Benchmark for MgPr4Co (F-43m)

Lattice constant a
- calculated, DFT-PBE: 14.09 Å
- lab: 13.995 Å (X-ray diffraction)